## O$_5$PV (P4/nmm, no. 129), two-dimensional crystal, thickness 1 layer
HSE06+D3 results
E$_{vac}$ − E$_{VBM}$: 8.84 eV

## BaPZn (C2/m, no. 12), (010) face, d$_{slab}$ = 12.5 Å
BEEF-vdW results
E$_{vac}$ − E$_{VBM}$: 2.94 eV

## Bi$_6$Ca$_8$Sr (R-3, no. 148), (10-11) face, d$_{slab}$ = 14.8 Å
PBEsol+D3(BJ) results
E$_{vac}$ − E$_{VBM}$: 3.35 eV

## As$_2$In$_6$N$_3$P (P31m, no. 157), (10-10) face, d$_{slab}$ = 5.8 Å
DFT (r2SCAN) results
E$_{vac}$ − E$_{VBM}$: 5.22 eV

## AsFeSe (P2$_1$/c, no. 14), (010) face, d$_{slab}$ = 5.8 Å
DFT (PBEsol) results
E$_{vac}$ − E$_{VBM}$: 4.83 eV

## MgCd4Se5 (I-4), (100) surface, 9.6 Å film
BEEF-vdW results
E$_{vac}$ − E$_{VBM}$: 5.75 eV

## Pb$_5$S$_2$SeTe$_2$ (C2/m, no. 12), (010) face, d$_{slab}$ = 8.7 Å
HISS results
E$_{vac}$ − E$_{VBM}$: 5.19 eV

## As$_2$K$_2$PbSn (P3m1, no. 156), (11-20) face, d$_{slab}$ = 4.2 Å
HISS+SOC results
E$_{vac}$ − E$_{VBM}$: 3.90 eV

## Se$_2$Zr (Pca2$_1$, no. 29), (100) face, d$_{slab}$ = 10.0 Å
HSE06@PBE results
E$_{vac}$ − E$_{VBM}$: 4.57 eV
lab value: Se2Zr (P-3m1): ionisation energy 6.12 eV (single crystal, (001) face, photoemission)

## CdMg$_2$Se$_4$Zn (P3m1, no. 156), (11-20) face, d$_{slab}$ = 4.2 Å
r²SCAN+D3(BJ)-ATM results
E$_{vac}$ − E$_{VBM}$: 6.42 eV

## SnZnO2 (Pm), (010) surface, 5.1 Å film
hybrid DFT (HSE06) results
E$_{vac}$ − E$_{VBM}$: 5.44 eV

## BiCaNa$_3$Sb$_2$Sr$_2$ (Amm2, no. 38), (010) face, d$_{slab}$ = 7.0 Å
hybrid DFT (HSE06) results
E$_{vac}$ − E$_{VBM}$: 3.10 eV

## Mg$_5$S$_4$Se (I4/mmm, no. 139), (100) face, d$_{slab}$ = 5.6 Å
DFT (r2SCAN) results
E$_{vac}$ − E$_{VBM}$: 4.19 eV

## Ba$_3$I$_2$Si (Fddd, no. 70), (010) face, d$_{slab}$ = 6.9 Å
DFT (PBEsol) results
E$_{vac}$ − E$_{VBM}$: 2.56 eV

## Al$_2$AsCuSe$_2$ (I-4m2, no. 119), (100) face, d$_{slab}$ = 3.9 Å
HSE12 results
E$_{vac}$ − E$_{VBM}$: 5.62 eV

## Rb4Au2O (C2/m), (010) surface, 6.5 Å film
vdW-DF-cx results
E$_{vac}$ − E$_{VBM}$: 2.74 eV